We ran PBE+D3(BJ) on Bi₂Sc₂AsCl (space group #156) and found that its near-Fermi-level density of states (DOS, window half-width ≈ 0.4 eV) is 0.715 states/eV per atom. We ran DFT (PBE) on ZnBeO₂ (space group #31) (ε_biax = -3% in the (001) plane) and found that its mean biaxial stress (tension positive) is -10.66 GPa. When HgNa₄As₂ (space group #166) is calculated with DFT (r2SCAN), the crystal density is 3.737 g/cm^3, the mean nearest-neighbour distance is 2.775 Å, the lattice parameter a is 5.089 Å, the lattice constant c is 26.29 Å and the d_avg (As site to first-shell neighbours) is 2.484 Å. We ran DFT (PBE) on beta-silicon nitride (space group #176) (P63 starting geometry) and found that its cell volume per atom is 10.7 A^3/atom. In experiments on it, the volume is 10.39 Å³/atom (200 K, diffraction).